We ran PET-MAD-S 1.6 (machine-learned potential) on Hf3Si3N8 [R-3m, no. 166] and found that its formation enthalpy is -1.3 eV per atom. When ordered ZnGe0.5Si0.5N2 [Pc, no. 7] ((010) in-plane biaxial strain of -1.5%) is calculated with revPBE+D3(BJ), the calculated electronic band gap is 3.0 eV. We ran r²SCAN on ordered CdS0.5Se0.25Te0.25 [P3m1, no. 156] and found that its calculated Eg (direct) is 0.396 eV. We ran r²SCAN on cobalt palladium nickel silicide (CoPdNi2Si8) [Cm, no. 8] and found that its lattice constant a is 12.78 Å, its b-axis lattice constant is 3.826 Å, its cell length c is 6.698 Å, its density is 5.214 g/cm^3, its mean distance to the closest neighbouring atom is 2.317 Å and its conventional unit cell angle β is 99.28 deg. We ran MACE-MPA-0 (machine-learned potential) on ordered In0.25Al0.75Sb0.25As0.75 [Cm, no. 8] (remark: without LO-TO splitting) and found that its top zone-centre optical mode is 327 cm^-1. When delta-MoN [P63mc] (+2.25% biaxial strain in the (0001) plane) is calculated with LDA, the lattice constant a is 5.779 Å, the cell length c is 5.509 Å, the density is 9.166 g/cm^3, the mean distance to the closest neighbouring atom is 2.130 Å, the shortest N–X distance (X in the first shell) is 2.118 Å and the distance from N to its farthest first-shell neighbor is 2.204 Å. In experiments on unstrained MoN (P63mc), a = 5.737, c = 5.619 Å (powder, neutron diffraction). In experiments on unstrained MoN (hexagonal), the density is 9.18 g/cm³ (theoretical (full) density). We ran GGA-PBE on ordered In0.5Ga0.5N [P-4m2, no. 115] ((001) in-plane biaxial strain of -2%) and found that its out-of-plane strain normal to (001) is 2.199 %. We ran PET-OMat-S (machine-learned potential) on Cd3S2Se [P-3m1, no. 164] ((10-10) in-plane biaxial strain of +1%) and found that its total energy per atom referenced to zero strain is 1.527 meV atom⁻¹ and its mean in-plane stress (negative in compression) is 1.109 GPa. When Fe5Co4Pd intermetallic [P4/m, no. 83] (-2.4% uniaxial deformation along [110]) is calculated with GGA-PBEsol (remark: doubtful), the total energy per atom referenced to zero strain is -1.364 meV atom⁻¹. We ran SevenNet-0 (machine-learned potential) on beta-quartz SiO2 (-2.4% uniaxial deformation along [1-100]) and found that its total energy per atom referenced to zero strain is 3.072 meV atom⁻¹ and its applied uniaxial stress (σ > 0 for tension) is -2.869 GPa. We ran GGA-PBEsol on TiGeC2 [P63mc] (on the lattice of TiSiC2) and found that its calculated electronic band gap is 1.3 eV. When NiPt [R-3m] is calculated with MACE-MPA-0 (machine-learned potential), the volume per atom is 14 Å3/atom. When Zr2CN [R-3m, no. 166] is calculated with GGA-PBEsol, the volume per atom is 12 Å3/atom. When perovskite MgGeO3 [Pnma] (+0.5% biaxial strain in the (001) plane) is calculated with GGA-PBEsol, the total energy per atom referenced to zero strain is 0.503 meV atom⁻¹ and the mean in-plane stress (negative in compression) is 2.056 GPa. We ran WC on sodium chromium selenide (NaCrSe2) [R-3m, no. 166] (+1.5% uniaxial deformation along [1-100]) and found that its largest on-site spin moment is 2.871 μ_B. Experimentally, unstrained NaCrSe2 (R-3m) has an ordered moment of 2.36 μB (for Cr, powder neutron diffraction). We ran GGA-PBEsol on YAl2Si2 [P-3m1] and found that its lattice constant a is 4.176 Å, its cell length c is 6.494 Å, its density is 3.369 g/cm^3, its mean distance to the closest neighbouring atom is 2.581 Å, its shortest Al–X distance (X in the first shell) is 2.493 Å and its distance from Al to its farthest first-shell neighbor is 2.518 Å. In experiments on it, a = 4.195, c = 6.581 Å (powder, X-ray diffraction). We ran PET-OMat-S (machine-learned potential) on ZrTi2CrC4 [C2/m] (remark: without LO-TO splitting) and found that its top zone-centre optical mode is 707 cm^-1. We ran r²SCAN on PtCu2Al3 intermetallic [Fmm2, no. 42] (at 4.5 gigapascals) and found that its distance from Al to its farthest first-shell neighbor is 3.240 Å and its volume change is -2.977 %. We ran LAK on Fe2CoNi intermetallic [P4/mmm, no. 123] (uniaxial ε_[001] = +1%, ε⊥ = 0) and found that its mean density of states in a window of roughly ±0.2 eV centred on EF is 0.895 states/eV per atom, its average vF is 3.357 10⁵ m/s, its spin polarisation of the electronic states near the Fermi level is -70.58 % and its largest on-site spin moment is 3.058 μ_B. When PdCs2I2F4 [C2/m, no. 12] (-1% uniaxial deformation along [010]) is calculated with GGA-PBEsol (remark: doubtful: the cell may not be fully relaxed), the calculated electronic band gap is 0.6 eV. We ran GGA-PBE on copper scandium telluride (CuScTe2) [R-3m, no. 166] and found that its K0 is 58 GPa. We ran PBE+rVV10L on lithium vanadium oxide (LiV2O4) [P2_1/m, no. 11] (uniaxial ε_[001] = -4.5%, ε⊥ = 0) and found that its net spin moment is 0.4 Bohr magnetons per atom. We ran PBE+D3(BJ) on ordered GaTe0.125Se0.875 [P3m1, no. 156] ((0001) in-plane biaxial strain of -0.8%) and found that its me* is 0.11 mₑ. We ran MACE-MPA-0 (machine-learned potential) on ordered Ba0.5Ca0.5HfO3 [I4mm, no. 107] and found that its lowest Γ-point phonon frequency excluding acoustic modes (imaginary reported as negative) is -116.5 cm^-1. We ran CHGNet 0.3.0 (machine-learned potential) on rock-salt YAs [Fm-3m, no. 225] (-1.5% uniaxial deformation along [001]) and found that its lowest Γ-point phonon frequency excluding acoustic modes (imaginary reported as negative) is 118.7 cm^-1. When ordered Mg0.5Zn0.5O [R3m, no. 160] is calculated with PET-MAD-S 1.6+D3(BJ) (machine-learned potential), the volume per atom is 12 Å3/atom. We ran GGA-PBEsol on NbAsO5 [P4/nmm, no. 129] and found that its elastic stiffness constant C33 is 125.6 GPa, its elastic stiffness constant C44 is 43.47 GPa, its Poisson's ratio from the Hill-averaged bulk and shear moduli is 0.283, its vL (polycrystal) is 6.246 km/s, its polycrystalline transverse sound velocity is 3.438 km/s and its θD^el is 485.3 K. We ran GGA-PBEsol on ordered Si0.5Sn0.5 [P6_3mc, no. 186] (+2% uniaxial deformation along [1-100]) and found that its average transverse strain is -0.433 %. We ran HSE06@PBE on rubidium yttrium sulfide (RbYS2) [R-3m, no. 166] ((11-20) in-plane biaxial strain of -2%) and found that its calculated electronic band gap is 3.3 eV. Experimentally, RbYS2 (R-3m) has a band gap of 4.04 eV (doped, band edge in photoluminescence excitation). When a freestanding sheet of TiGePTe2 (-1% equibiaxial in-plane strain) is calculated with PET-OMat-S (machine-learned potential) (remark: without LO-TO splitting), the top zone-centre optical mode is 279 cm^-1. When Tl-2201 (CuBa2Tl2O6) [I4/mmm, no. 139] (+4.5% uniaxial deformation along [110]) is calculated with GGA-PBE, the volume per atom is 17 Å3/atom. Experimentally, unstrained CuBa2Tl2O6 (Cmce) has a volume of 15.87 Å³/atom (diffraction). When VW2MoS8 [P-6m2] is calculated with LDA, the mean density of states in a window of roughly ±0.4 eV centred on EF is 0.207 states/eV per atom and the largest on-site spin moment is 0.002 μ_B.